First-principles data

crystal	space group	system	theory	remark	result	observed
PbTaS2	P-6m2, #187	-	DFT (PBE)	-	calculated band gap E_g 0.00 eV	PbTaS2 (P63/mmc): band gap = 0 eV (a metal, no gap)
SnS, doped with 10^19 cm⁻³ Tl, grown at 700 °C with anion share 1	-	-	our DFT code (r2SCAN)	-	log10 of the hole concentration in cm⁻³ 20.41; acceptor level above the valence band maximum 0.00336 eV; log10 of the compensating charge density in cm⁻³ 15.51; log₁₀(solubility/cm⁻³) 20.64; chemical potential excess over saturation -0.413 eV	-
ZnO (zinc(II) oxide)	F-43m, #216	-	HSE06 hybrid DFT	-	calculated E_g (direct) 2.43 eV	band gap = 3.27 eV (zinc blende)
Mn3Fe6Ga3Ge2	Pmm2	-	r2SCAN meta-GGA	-	formation enthalpy -0.12 eV per atom	-
Mg	P63/mmc	(0001) surface	r2SCAN meta-GGA	-	electron work function 3.49 eV	Mg (hcp, P63/mmc): work function = 3.84 eV ((0001) face)
10^18.5 cm⁻³ Mg-doped GaAs from growth at 800 °C and anion share 0.6	-	-	VASP (PBEsol with hybrid band edges)	-	log10 of the hole concentration in cm⁻³ 18.50; acceptor level above the valence band maximum 0.0203 eV; log10 of the compensating charge density in cm⁻³ 15.67; log₁₀(solubility/cm⁻³) 18.70; chemical potential excess over saturation -0.0856 eV	-
LaIrSn(10-10)	P-62m, #189	-	DFT (PBE)	-	electron work function 2.83 eV	-
GaP doped with Mg to 1×10¹³ cm⁻³ at a strain of +0.6%	-	-	VASP (PBEsol)	the next with an even envelope	level spacing ΔE (ground to next level) 31.2 meV	-